Computed values

Formula	Symmetry	Case	expt.	Theory	Remark	Result
ordered Ti0.75Hf0.25	Amm2, no. 38	-	-	r2SCAN	-	formation enthalpy 0.04 eV per atom
B2 CsI	-	pressurized to 1 GPa	CsI (B2 (CsCl-type), Pm-3m) at ambient pressure: band gap 6.3 eV	r2SCAN0	-	calculated band-gap energy 6.05 eV
BaMg7O8	P-6m2	-	-	PBEsol	-	V/N 11.1 A^3/atom
O3Pt2S3Si2	Cm, no. 8	-	-	rSCAN	-	me* 0.81 m_e
BiCuO8W2	P1, no. 1	-	smallest direct gap 1.95 eV (powder, optical absorption)	HSE06	-	calculated minimum direct band gap 2.601 eV
ordered PbHgS1.5Se0.5	R-3m, no. 166	-	-	mBEEF	-	electronic density of states near the Fermi level (within about 0.2 eV) 0.061 states/eV per atom
LiNi2Si	Fm-3m, no. 225	-	-	PBEsol	-	V/N 10.3 A^3/atom
Hf2TiTe6	P-3m1	-	-	r2SCAN+D3(BJ)	-	lowest zone-centre optic mode frequency (negative when imaginary) 18.35 cm⁻¹
Ca2Se3Sr	P-3m1, no. 164	-	-	LDA	-	ΘD (elastic) 317.2 K
anatase HfO2	I41/amd, no. 141	uniaxial [001] strain of +2%	HfO2 (phase not stated): band gap 6.0 eV (gate oxide)	BEEF-vdW	-	calculated band-gap energy 4.60 eV
AuCu	I41/amd, no. 141	-	AuCu (Fm-3m): resistivity 14 μΩ cm (atomically disordered)	PBEsol	-	bulk resistivity at room temperature 3.0 micro-ohm cm
In2Ga2S3Se	Cm	+1% biaxial strain in the (100) plane	-	rVV10	-	V/N 26.1 A^3/atom
WPt3	Pm-3m	-	-	OFR2	-	electronic density of states near the Fermi level (within about 0.2 eV) 1.591 states/eV per atom; Fermi velocity averaged over the Fermi surface 2.883 10⁵ m/s
Y2InGa	Amm2	-	-	LDA	doubtful: it includes the strain energy of another functional's geometry	formation enthalpy -0.61 eV per atom
Hg3Se4Sn2Te	R3m, no. 160	-	-	vdW-DF3-opt2	doubtful: it includes the strain energy of another functional's geometry	formation enthalpy -0.23 eV per atom
Al2N4ScY	C2/m, no. 12	biaxial ε∥ = +1.2%, (010) plane	-	MACE-MPA-0+D3(BJ) (machine-learned potential)	-	V/N 10.7 A^3/atom
Ruddlesden–Popper O7Sr3Ti2	-	biaxial ε∥ = -0.8%, (001) plane	-	r2SCAN+D3(BJ)-ATM	-	strain-induced change in total energy 1.696 meV atom⁻¹; average in-plane stress (tensile positive) -2.698 GPa
PRu2Si	P4/mmm, no. 123	-	-	PBEsol	without LO-TO splitting	highest Γ-point phonon frequency 458 cm⁻¹
AuCaGaIn	C2/m, no. 12	-	-	PET-OMat-S (machine-learned potential)	-	B0 56 GPa
Ga3NPSb	P3m1, no. 156	sheared by +1.5% between the [0001] and [11-20] axes	-	r2SCAN	-	lowest zone-centre optic mode frequency (negative when imaginary) 49.46 cm⁻¹
Al2O3	R3m, no. 160	biaxial ε∥ = -1.2%, (10-10) plane	unstrained Al2O3 (phase not stated): refractive index 1.8 (at 589 nm)	HSE06+BSE	-	index of refraction at 589 nm (excitons included) 1.830
CTe2	Pa-3, no. 205	-	-	vdW-DF2	-	lowest zone-centre optic mode frequency (negative when imaginary) 15.85 cm⁻¹
AsMgPPb	I212121, no. 24	-	-	r2SCAN	-	theoretical density 5.040 g/cm^3; ⟨dNN⟩ 2.588 Å; cell parameter a 6.008 Å; b-axis lattice constant 6.103 Å; lattice constant c 12.12 Å; average distance from Pb to its 4 nearest neighbors 2.667 Å
Ag2LaNi3	Cmmm, no. 65	-	-	r2SCAN	-	formation enthalpy -0.12 eV per atom
Al3Bi3Cd2Se3Zn	Cm, no. 8	constrained to the ZnCd2Al3Bi3Te3 lattice	-	PBEsol	-	lowest zone-centre optic mode frequency (negative when imaginary) 40.21 cm⁻¹
C3N6Y2	C2/m, no. 12	biaxial ε∥ = -2.4%, (001) plane	-	r2SCAN	-	lowest zone-centre optic mode frequency (negative when imaginary) 116.3 cm⁻¹; average ε∞ 4.324; long-wavelength refractive index n∞ averaged over polarisation directions 2.079
La2MgNZn	P4/mmm, no. 123	pressurized to 4.5 GPa	-	HISS	-	V/N 21.5 A^3/atom
OSSb2Se	C2/m, no. 12	-	-	r2SCAN+D3(BJ)	-	hole effective mass (harmonic mean over directions) 0.940 m_e
AlN2Nb4Ru	P-6m2, no. 187	-	-	r2SCAN+D3(BJ)-ATM	-	formation enthalpy -0.73 eV per atom
ordered Mg0.375Zn0.625S	P3m1, no. 156	-	-	PBEsol	-	formation enthalpy -1.04 eV per atom
NiAs-type MgSe	P63/mmc	-	-	LAK	-	V/N 20.8 A^3/atom
ordered Mg0.4Cd0.6S0.6Se0.4	R3m, no. 160	-	-	PBEsol	-	ΘD (elastic) 226.7 K